Simulation summary

Within SevenNet-0 (machine-learned potential), Pt3Ag5 (space group Pm) is found to have a lowest q = 0 optical phonon frequency ν_opt (minus sign if imaginary) of 43.43 cm-1. simple cubic Ge (space group Pm-3m) was studied in r2SCAN, where its average DOS within approximately ±0.2 eV of the Fermi level equals 0.440 states/eV per atom and its Fermi-surface average of v_F equals 14.46 10⁵ m/s. rhombohedral Ti2PtNiSn2 (space group R3m) was studied in PBE, where its V/N equals 18.9 A^3/atom. monoclinic Pt2NiCu3 (space group Cm) ((001) in-plane biaxial strain of -3%) was studied in EAM (force field), where its V/N equals 11.7 A^3/atom. hexagonal Ho3Fe6Ni2Ga (space group P6_3/mmc) was studied in PBE, where its a-axis length equals 5.015 Å and its unit-cell parameter c equals 16.70 Å. Within HSE06, cubic carbon (space group Fd-3m) is found to have a theoretical E_g^dir of 7.014 eV. When C (Fd-3m) is measured, the smallest direct gap is 7.3 eV (diamond). SrCaO2 (space group R-3m) (at 4 GPa) was studied in PBE, where its a-axis length equals 3.497 Å, its unit-cell parameter c equals 17.18 Å, its density equals 4.372 g/cm3, its average nearest-neighbor distance ⟨d_NN⟩ equals 2.452 Å, its shortest Sr–neighbor distance in the first coordination shell equals 2.524 Å and its longest Sr–X distance (X = first-shell neighbor) equals 2.524 Å. triclinic Bi3AsO7 (space group P-1) was studied in SevenNet-0+D3(BJ) (machine-learned potential), where its E_form equals -1.36 eV/atom. HfSSe (space group P3m1) (+1% biaxial strain in the (0001) plane) was studied in vdW-DF (remark: without LO-TO splitting), where its ω_max(Γ) equals 284 cm-1. Within LDA, delafossite silver aluminate (space group R-3m) is found to have a theoretical E_g^dir of 2.926 eV. cubic palladium (space group Fm-3m) was studied in r2SCAN, where its V/N equals 15.0 A^3/atom. When it is measured, the volume is 14.71 Å³/atom (diffraction). BiMnO3 (space group P4mm) was studied in rev-vdW-DF2, where its degree of spin polarisation around E_F equals 24.18 %, its largest atomic spin magnetic moment equals 3.480 μ_B and its energy per atom referenced to the R3m structure equals 19.76 meV/atom. In the lab, BiMnO3 (monoclinic perovskite, C2) shows an ordered moment of 3.2 μB (for Mn, 20 K, neutron powder diffraction).